Calculated properties

EAM (force field) run on Ni5Al3 (Cmmm, No. 65), biaxial ε∥ = -1%, (001) plane finished: mean atomic volume = 11.1 A^3/atom
DFT-PBEsol run on Sr2ScTaO6 (Amm2, No. 38) (remark: doubtful) finished: effective mass of electrons = 0.45 m_0
PBE+D3(BJ) run on Ti2S2TeSe (P3m1), on the lattice of Sn2S2TeSe finished: ⟨dNN⟩ = 2.563 Å, average of the 6 shortest interatomic distances from the Ti site = 2.611 Å
r2SCAN+D3(BJ) run on Mo3ReS8 (Imm2, No. 44), biaxial ε∥ = -2%, (010) plane finished: mean atomic volume = 17.3 A^3/atom
DFT-PBEsol run on scandium orthoaluminate (I4/mcm, No. 140), under 8 GPa finished: relative volume change = -3.527 %
DFT-PBE run on PbSi5N8 (Pm, No. 6) (remark: doubtful) finished: formation enthalpy = -0.59 eV per atom
DFT-PBEsol run on MgZnO2 (Cm, No. 8), biaxial ε∥ = -3%, (001) plane finished: energy relative to the unstrained structure = 12.86 meV atom⁻¹, mean in-plane stress (negative in compression) = -5.771 GPa
DFT-PBEsol run on MgZn4O5 (I-4), -1% biaxial strain in the (001) plane finished: hole effective mass mh* harmonically averaged over directions = 0.565 m_0, energy relative to the unstrained structure = 0.809 meV atom⁻¹, mean in-plane stress (negative in compression) = -1.019 GPa
DFT-PBEsol run on PdFe3 (Fm-3m, No. 225) finished: mean atomic volume = 12.4 A^3/atom [measured: PdFe3 (Pm-3m): volume = 13.91 Å³/atom (diffraction)]
DFT (LDA) run on W2S3Se, sheet, +4% biaxial strain in its plane (remark: doubtful) finished: CBM depth below vacuum = 4.62 eV
DFT-PBEsol run on NaAuSe (P4/nmm, No. 129) finished: B0 = 44 GPa
DFT-PBE run on Sc3Co2Ge2Si (Cmcm, No. 63) finished: maximum local spin moment = 0.000 μB
RPBE run on TiTa3NbC5 (R3m, No. 160), uniaxial [0001] strain of -3% finished: near-Fermi-level density of states (DOS, window half-width ≈ 0.2 eV) = 0.279 states/eV per atom
PBE+D3(BJ) run on 4Hb-tantalum(IV) selenide, biaxial ε∥ = -1.2%, (0001) plane finished: a = 3.386 Å, length of lattice vector c = 24.67 Å, density ρ = 9.189 g/cm³, ⟨dNN⟩ = 2.587 Å, shortest bond length from Ta to its first coordination sphere = 2.585 Å, distance from Ta to its farthest first-shell neighbor = 2.588 Å [measured: unstrained TaSe2 (4Hb, P63/mmc): a = 3.46, c = 25.188 Å; unstrained TaSe2 (α): density = 8.6 g/cm³]
DFT-r2SCAN run on Na8CrO6 (P63cm) finished: maximum local spin moment = 1.860 μB
AM05 run on CoAgSn2 (Pmn2_1, No. 31) finished: near-Fermi-level density of states (DOS, window half-width ≈ 0.2 eV) = 0.441 states/eV per atom